Calculated properties

HSE06@PBE predicts that a (001)-cut slab of CaCl2 (about 10 Å thick, with Mg for the outermost Ca) has an IP of 8.52 eV.
MACE-MPA-0 (machine-learned potential) predicts that Mo substituting for V in sulvanite Cu3VS4 [P-43m] (1 in 4) has an energy of substitution of 1.41 eV.
GGA-PBEsol gives a neutral missing Co atom in Fe4Co3Pd [Im-3m] (32-atom cell) an electronic DOS in a window of about ±0.4 eV centered on the Fermi energy of 0.894 states/eV per atom, a spin polarization P close to the Fermi level of -65.82 % and a largest local magnetic moment (spin contribution) of 2.850 Bohr magnetons.
SevenNet-l3i5+D3(BJ) (machine-learned potential) gives a neutral missing Si atom in Hf3Si3N8 [R3] (28-atom cell, from the pure elements) a defect formation energy of 6.97 eV.
GGA-PBE predicts that a neutral missing N atom (next to 3 Cr) in HfNbCrN3 [P3m1] (24-atom cell) (remark: doubtful: the cells may differ in a second way, such as a distortion that only some of them made, so their differences needn't come from the stated change) has an average nearest-neighbor outward relaxation at the defect site of 0.143 Å and a maximum atomic displacement in the host lattice of 0.300 Å.
r²SCAN predicts that IrTe2 [C2/m] has a cell volume per atom of 24.3 Å3/atom. Measurements on IrTe2 (C2) find a volume of 23.77 Å³/atom (100 K, diffraction).
optB88-vdW gives neutral C in an interstitial position in rock salt ScN [Fm-3m] (54-atom cell, Sc-rich) (remark: doubtful: it includes the strain energy of another functional's geometry) a defect formation energy of 4.89 eV.
GGA-PBE predicts that a neutral Ge-on-Zr antisite defect (site 2 of 2) in Zr2GeSiO8 [I-4] (24-atom cell) has a computed largest energy gap near the Fermi level of 1.507 eV and a computed highest occupied to lowest unoccupied eigenvalue gap of 1.498 eV.
r²SCAN gives Na2Be2O3 [P21/c] an a-axis length of 4.892 Å, a lattice parameter b of 5.213 Å, a c lattice constant of 5.320 Å, a D_calc of 2.982 g/cc, a mean NN distance of 1.796 Å and a β (conventional cell) of 113.1 degrees.
MACE-MPA-0 (machine-learned potential) gives the corundum-type In2O3 (0001) surface [R-3c] (7.4 Å film) a surface formation energy of 1.07 J m⁻².
r²SCAN gives In5GaAs6 [Cm] (remark: doubtful: it includes the strain energy of another functional's geometry) a formation energy per atom of -0.39 eV per atom.
GGA-PBEsol predicts that the 9R-ZnS (11-20) surface (5.7 Å film) has a surface formation energy of 0.53 J m⁻².
GGA-PBE gives the TlSbPBr (11-20) surface [R3m] (7.9 Å film) a computed direct gap Eg,dir of 1.209 eV.
TPSS predicts that Sb incorporated on the Mo sublattice in 2H-MoSe2 (1 in 8) has a total magnetic moment per cell of 0.988 Bohr magnetons and a largest local magnetic moment (spin contribution) of 0.259 Bohr magnetons.
RPBE gives P incorporated on the C sublattice (site 5 of 5) in SiC [P3m1] (1 in 20) (remark: doubtful) a total magnetic moment per cell of 0.212 Bohr magnetons and a largest local magnetic moment (spin contribution) of 0.013 Bohr magnetons.
GGA-PBE predicts that In3P2As [P3m1] (remark: doubtful: the gap is so narrow that the bands may be crossed or inverted) has a computed band gap of 0.04 eV.
PET-MAD-S 1.6 (machine-learned potential) predicts that a neutral missing Ge atom in A15 V3Ge [Pm-3n] (32-atom cell, V-rich) has a defect formation energy of 2.92 eV.
r²SCAN gives a neutral Nb-on-W antisite defect in NbWAlC [P-6m2] (32-atom cell) an electronic DOS in a window of about ±0.4 eV centered on the Fermi energy of 0.402 states/eV per atom.
GGA-PBEsol gives ordered Sn0.875Si0.125 [P-43m] an electronic DOS in a window of about ±0.4 eV centered on the Fermi energy of 0.088 states/eV per atom and a mixing enthalpy (reference states: Si and Sn, both in space group Fd-3m) of 57.81 meV/atom.
HSE03 gives the B2NP (11-20) surface [R3m] (7.2 Å film) an IP of 5.35 eV.
GGA-PBEsol predicts that the (11-20) surface of CdHgSTe [R3m] (6.6 Å film) has an E_vac − E_CBM of 4.36 eV.
GGA-PBEsol gives SiGe3O8 [C2] a mean interatomic distance between silicon and its 4 nearest neighbouring atoms of 1.641 Å and a mean interatomic distance between germanium and its 4 nearest neighbouring atoms of 1.767 Å.
GGA-PBEsol gives IrCu2Al3 [C2/m] an electronic DOS in a window of about ±0.4 eV centered on the Fermi energy of 0.250 states/eV per atom.
GGA-PBEsol predicts that As substituting for Si (next to 2 Pd, 4 Pt and 2 Si) in Pt3PdGeSi3 [Pm] (under +1.5% of biaxial strain in the (100) plane (on the ordered crystal's own axes), 16.7% As) has an electronic DOS in a window of about ±0.4 eV centered on the Fermi energy of 0.314 states/eV per atom.